First-principles data

Within DFT-PBE, Fe2Mn (No. 65) (+1.5% biaxial strain in the (001) plane) is found to have a net spin moment of 1.78 μB per atom.
Within DFT-PBE, FeSn2W (No. 4) (+0.8% biaxial strain in the (010) plane) is found to have a net spin moment of 0.52 μB per atom.
Within DFT-PBE, As4LaMn4Rb (No. 12) (+6.75% shear strain between [010] and [001]) is found to have a net spin moment of 0.00 μB per atom.
hexagonal iron selenide (+1.5% biaxial strain in the (0001) plane) was studied in DFT (LDA), where its net spin moment equals 1.15 μB per atom.
CrKMnO4 (No. 62) was studied in PBE+U, where its net spin moment equals 0.86 μB per atom.
Mn3O12PbV4 (No. 204) was studied in DFT-PBE, where its net spin moment equals 0.95 μB per atom.
Within DFT-PBE, S4SnV (No. 10) is found to have a net spin moment of 0.13 μB per atom.
Within PW91, LiFe6Ga4 (R-3m) (-4.5% biaxial strain in the (0001) plane) is found to have a net spin moment of 0.99 μB per atom.
Within PBE+U, B7Eu3Nb (No. 63) is found to have a net spin moment of 1.89 μB per atom.
Within DFT-PBEsol, CrN (chromium nitride) (No. 139) (at 10 GPa) is found to have a net spin moment of 0.00 μB per atom.
AlCoCu (No. 216) was studied in DFT (LDA), where its net spin moment equals 0.00 μB per atom.
Cu3Ni (No. 166) was studied in DFT (LDA), where its net spin moment equals 0.00 μB per atom.
ReS2Te2Zr (No. 187) was studied in DFT (LDA), where its net spin moment equals 0.00 μB per atom.
Ca2MnGe3 (Pnnm) was studied in DFT-PBE, where its net spin moment equals 0.00 μB per atom.
Within DFT-PBEsol, AlCo2Pt (No. 47) (+0.8% biaxial strain in the (100) plane) is found to have a net spin moment of 0.62 μB per atom.
In experiments on unstrained SrRuO3 (orthorhombic perovskite, Pnma), the saturation moment per atom is 0.32 μB (single crystal, magnetization). Within WC, tetragonal perovskite SRO (No. 140) (+2.4% uniaxial strain along [100]) is found to have a net spin moment of 0.31 μB per atom.
Within DFT-PBE, FeNi5 (No. 164) (at 4 GPa) is found to have a net spin moment of 0.94 μB per atom.
Co2Fe3Rh (No. 51) (+1.6% uniaxial strain along [001]) was studied in DFT (LDA), where its net spin moment equals 2.19 μB per atom.
Within PBE+U, Bi2SbFe3O9 (C2/m) is found to have a net spin moment of 0.00 μB per atom.
Within rSCAN, LiMn2Se4 (No. 227) is found to have a net spin moment of 1.00 μB per atom.
Within PBE+U, As2MnO9P (No. 15) is found to have a net spin moment of 0.00 μB per atom.
MoMnP2Br2 (P-6m2) (on the lattice of MoReP2Br2) was studied in PBE+D3(BJ), where its net spin moment equals 0.01 μB per atom.
FeLuNiO4 (No. 160) (+2.4% biaxial strain in the (0001) plane) was studied in DFT-PBE (remark: doubtful), where its net spin moment equals 0.74 μB per atom.
Within DFT-PBE, Pd3Co3Si2 (Pmmm) is found to have a net spin moment of 0.40 μB per atom.
Ca2O6RuTa (No. 87) was studied in AM05, where its net spin moment equals 0.10 μB per atom.
When unstrained FeNi3 (Pm-3m) is measured, the saturation moment per atom is 1.183 μB (magnetic induction). awaruite (FeNi3) (+1% biaxial strain in the (001) plane) was studied in DFT-PBEsol, where its net spin moment equals 1.17 μB per atom.
ordered Ba0.5Sr0.5RuO3 (No. 38) (+0.5% uniaxial strain along [100]) was studied in DFT-PBE (remark: doubtful), where its net spin moment equals 0.09 μB per atom.
Al2Co (No. 164) (spins ferromagnetic) was studied in DFT-r2SCAN, where its net spin moment equals 0.29 μB per atom.
Within DFT-r2SCAN, Co2InNi (No. 139) (-1.2% biaxial strain in the (001) plane) is found to have a net spin moment of 0.98 μB per atom.
Within DFT-PBEsol, rock salt OSm (at 3 GPa) is found to have a net spin moment of 2.92 μB per atom.
alpha-FeSO4 (Cmcm) (spins alternating (010) planes) was studied in revPBE, where its net spin moment equals 0.00 μB per atom.
FeS3Y (No. 221) was studied in DFT-PBEsol (remark: doubtful), where its net spin moment equals 0.53 μB per atom.